Calculated properties

* Y4HfIn5 (P4/mmm, #123): r²SCAN volume 25.5 Å³ per atom
* Ni3Pt (I4/mmm, #139): r²SCAN volume 11.9 Å³ per atom
* U3Np2PuN6 (C2/m, #12): r²SCAN volume 14.9 Å³ per atom
* Ti2Ni9Ir (C2/m, #12): r²SCAN volume 11.5 Å³ per atom
* MnTa3Se8 (Imm2): r2SCAN+rVV10 volume 21.8 Å³ per atom
* Pt2AuIn2 (Immm, #71): r²SCAN volume 18.8 Å³ per atom
* C21H30AgF6Sb (R3, #146): r2SCAN+rVV10 volume 8.7 Å³ per atom
* YRhIn2 (Cmcm, #63): r²SCAN volume 21.6 Å³ per atom
* YNiIr2B (P4/mmm, #123): r²SCAN volume 14.2 Å³ per atom
* ScPd2Cu (Fm-3m, #225): r²SCAN volume 15.2 Å³ per atom
* DyNiGa2 (Cmcm, #63): r²SCAN volume 17.0 Å³ per atom
* BiAmO3 (C2/m, #12): r²SCAN volume 17.0 Å³ per atom
* Rb2HoYO4 (P-3m1, #164): r²SCAN volume 16.9 Å³ per atom
* ZnNiAlO4 (C2/c, #15): r2SCAN+U volume 9.6 Å³ per atom
* Ba2PdS3 (Immm, #71): r2SCAN+rVV10 volume 26.8 Å³ per atom
* Gd2Ag2TeSe3 (Cm, #8): r2SCAN+rVV10 volume 25.9 Å³ per atom
* Y3Rh8Sb4 (Fm-3m, #225): r²SCAN volume 18.0 Å³ per atom
* Na2BaPu2O7 (I4/mmm): r²SCAN volume 15.5 Å³ per atom
* Ti2Ta4V (P-1, #2): r²SCAN volume 17.3 Å³ per atom
* La6CP2Se3 (C2/m): r2SCAN+rVV10 volume 26.8 Å³ per atom
* Na2ThPuSe4 (P2/m, #10): r2SCAN+rVV10 volume 26.6 Å³ per atom
* Y2FeSn2 (C2/m, #12): r²SCAN volume 24.2 Å³ per atom
* Cs3Au2Br11 (P21/c, #14): r2SCAN+rVV10 volume 34.6 Å³ per atom [expt.: volume = 35.62 Å³/atom (diffraction)]
* BaCuO2 (barium cuprate) (P3121, #152): r²SCAN volume 16.4 Å³ per atom